First-principles data

crystal & symmetry & experimental value & theory & remark & result \\
\hline
C$_{18}$H$_{32}$Cl$_2$N$_{12}$O$_4$Zn & No. 2 & - & r2SCAN+rVV10 & - & distance to the next valence band 0.00 eV \\
Ni$_2$Al$_2$Se$_5$ & No. 164 & - & r2SCAN+rVV10 & - & energy above hull 23 meV/atom; cohesive energy 4.11 eV/atom; density 4.99 g/cm³ \\
ZnFeRhO4 & Imma & - & r2SCAN+U & - & distance to the next valence band of its spin 0.20 eV \\
La$_3$Mg$_3$Ir$_2$Au & No. 189 & - & r2SCAN meta-GGA & - & states at Fermi level with spin-orbit coupling 0.66 per eV per atom \\
CrRh$_2$O$_6$ & No. 136 & - & r2SCAN meta-GGA & - & volume 10.1 Å³ per atom \\
Zr$_2$VGe$_2$ & No. 127 & - & r2SCAN meta-GGA & - & mean Bader charge (Zr) 1.35 e; mean Bader charge (V) 0.47 e; mean Bader charge (Ge) -1.58 e \\
La$_2$Au$_2$Zn & No. 127 & - & r2SCAN meta-GGA & - & interband ε2 (0.5 eV) 90; interband ε2 (0.75 eV) 52; interband ε2 (1 eV) 40; interband ε2 (1.25 eV) 28; interband ε2 (1.5 eV) 16; interband ε2 (2 eV) 9.4 \\
YAu2In & P63/mmc & - & r2SCAN meta-GGA & metallic, and in good metals electrons carry most of the heat & bulk over shear modulus 2.67; longitudinal sound speed 3.68 km/s; transverse sound speed 1.84 km/s; mean sound speed 2.07 km/s; Debye temperature 220 K; minimum lattice thermal conductivity 0.53 W/(m K) \\
palladium monotelluride (PdTe) & No. 225 & PdTe (NiAs-type hexagonal, P63/mmc): Debye temperature = 213 K (single crystal, calorimetric, low-temperature specific heat) & r2SCAN meta-GGA & metallic, and in good metals electrons carry most of the heat & bulk over shear modulus 3.94; longitudinal sound speed 3.90 km/s; transverse sound speed 1.70 km/s; mean sound speed 1.92 km/s; Debye temperature 205 K; minimum lattice thermal conductivity 0.52 W/(m K) \\
IrPdPt & No. 156 & - & r2SCAN meta-GGA & - & volume 14.7 Å³ per atom \\
BaCaSn & No. 186 & - & r2SCAN meta-GGA & - & energy above hull 93 meV/atom; cohesive energy 3.19 eV/atom; density 4.36 g/cm³; formation energy with spin-orbit coupling -0.735 eV/atom \\
Ba2CuAl & R3m & - & r2SCAN+rVV10 & - & volume 38.4 Å³ per atom \\
Mg$_2$IrSi$_2$ & No. 12 & - & r2SCAN meta-GGA & - & mean interband ε2 from 800 to 2500 nm 25 \\
CrO(SeO4) & P-1 & - & r2SCAN meta-GGA & - & largest spin moment within a sphere 2.01 μB \\
Ni3Bi2 & Ibam & - & r2SCAN meta-GGA & - & nearest neighbours (Ni–Ni) 2.22 Å; nearest neighbours (Ni–Bi) 2.65 Å \\
F7 Th1 Tl3 & Cm, no. 8 & - & r2SCAN meta-GGA & - & mean Bader charge (Tl) 0.88 e; mean Bader charge (Th) 2.99 e; mean Bader charge (F) -0.80 e \\
Gd$_2$WO$_6$ & No. 13 & - & r2SCAN meta-GGA & - & hole mass (along b) 3.7 m_e; hole mass (along a) 16 m_e \\
Ba5In2As & I4/mcm & - & r2SCAN meta-GGA & - & shear modulus 8.7 GPa; Young's modulus 23.2 GPa; Poisson ratio 0.32; density 4.99 g/cm³; hydrostatic bulk modulus 21.4 GPa; universal anisotropy index 0.22 \\
Gd$_2$OSe$_2$ & No. 62 & - & r2SCAN meta-GGA & - & formation energy -2.74 eV per atom \\
Y$_2$Au & No. 36 & - & r2SCAN meta-GGA & - & plasma frequency 2.53 eV; rms Fermi velocity 2.81 ×10⁵ m/s; resistivity times mean free path 24.6 ×10⁻¹⁶ Ω m²; lowest plasma frequency 1.80 eV; highest plasma frequency 3.30 eV; resistivity times mean free path along best axis 16.4 ×10⁻¹⁶ Ω m² \\
MgPdZnGa$_2$ & No. 11 & - & r2SCAN meta-GGA & - & formation energy -0.35 eV per atom \\
BaIrAl4 & Pmma & - & r2SCAN meta-GGA & - & states at the Fermi level per eV per atom of its element (Ba 5d) 0.40; states at the Fermi level per eV per atom of its element (Ir 5d) 0.30; states at the Fermi level per eV per atom of its element (Al 3p) 0.29 \\
Rb$_3$K$_2$NaBr$_6$ & No. 12 & - & r2SCAN+rVV10 & - & mean Bader basin volume (Rb) 29.1 Å³; mean Bader basin volume (K) 21.8 Å³; mean Bader basin volume (Na) 10.7 Å³; mean Bader basin volume (Br) 47.5 Å³ \\
LaNiIr$_2$Al$_4$ & No. 166 & - & r2SCAN meta-GGA & - & electrons per atom (filled shells, Ir 5d) 8.2; band centre from the Fermi level (filled shells, Ir 5d) -3.33 eV; electrons per atom (filled shells, Al 3p) 2.1; band centre from the Fermi level (filled shells, Al 3p) -4.00 eV \\